First-principles data

| Compound | Space group | System | Theory | Cell volume per atom [Å³/atom] | expt. |
|---|---|---|---|---|---|
| ThAl2Si2 | I4/mmm, No. 139 | - | r²SCAN | 18 | - |
| CaNd2Pd2 | P4/mbm, No. 127 | - | r²SCAN | 26 | - |
| AcSBr | Pca21, No. 29 | - | r2SCAN+rVV10 | 32 | - |
| RbPd2P2 | Cmmm, No. 65 | - | r²SCAN | 23 | - |
| LiCuIn2Se4 | I-4, No. 82 | - | r2SCAN+rVV10 | 25 | - |
| CaCu5-type SrCu5 | - | - | r²SCAN | 16 | volume 16.21 Å³/atom (diffraction) |
| Cu3As (tricopper arsenide) | P63/mmc, No. 194 | - | r²SCAN | 14 | Cu3As (P-3c1): volume 13.48 Å³/atom (diffraction) |
| KAu(IO3)4 | P-1 | - | r²SCAN | 16 | - |
| AcRhSi | P213, No. 198 | - | r²SCAN | 23 | - |
| CaMg2F6 | P-31m, No. 162 | - | r²SCAN | 12 | - |
| LiBa2IrP | P63/mmc, No. 194 | - | PBE | 28 | - |
| ScAlO3 (scandium aluminate) | R3c, No. 161 | - | r²SCAN | 10 | ScAlO3 (Pnma): volume 9.30 Å³/atom (diffraction) |
| TlOF (thallium oxyfluoride) | P-43m, No. 215 | - | r²SCAN | 14 | - |
| AlSbO4 | Cmmm | - | optB86b-vdW | 10 | - |
| CaPt3 | Pm-3m, No. 221 | - | r²SCAN | 17 | - |
| Ba2LaNbO6 | R-3, No. 148 | - | r²SCAN | 16 | Ba2LaNbO6 (C2/m): volume 15.61 Å³/atom (300 K, diffraction) |
| LaTbNi2Si4 | Amm2, No. 38 | - | r²SCAN | 17 | - |
| Na2SnCl6 (sodium hexachlorostannate(IV)) | P312, No. 149 | - | r²SCAN | 26 | - |
| Cr2BeB2 | P4/mbm, No. 127 | - | PBE | 8 | - |
| LaAuSi | I41md | - | r²SCAN | 23 | - |
| LaRh3B | Pm-3m | - | r2SCAN+rVV10 | 15 | volume 15.42 Å³/atom (diffraction) |
| IrGaSn | R-3m, No. 166 | - | r²SCAN | 19 | - |
| TlZrF5 | P21/c, No. 14 | - | r²SCAN | 15 | volume 15.10 Å³/atom (diffraction) |
| K2Si4O9 (potassium tetrasilicate) | P63/m, No. 176 | - | r²SCAN | 12 | volume 12.00 Å³/atom (diffraction) |
| La2RhIr | Fm-3m | no spin | r2SCAN+rVV10 | 23 | - |
| rhombohedral BiI3 | R-3 | - | optB86b-vdW | 43 | volume 42.23 Å³/atom (diffraction) |
| full-Heusler Rh2FeSn | Fm-3m, No. 225 | - | r²SCAN | 15 | - |
| NiPtAl2 | Fm-3m, No. 225 | - | r²SCAN | 13 | - |
| NaZnZr2F11 | C2/m | - | r²SCAN | 14 | volume 13.96 Å³/atom (293 K, diffraction) |
| Ba6TeO6(O2)3 | R-3, No. 148 | - | r²SCAN | 18 | - |
| RbSiN2H | Cmce | - | r2SCAN+rVV10 | 14 | - |
| NaTl2O2F3 | Pmmn, No. 59 | - | PBE | 15 | - |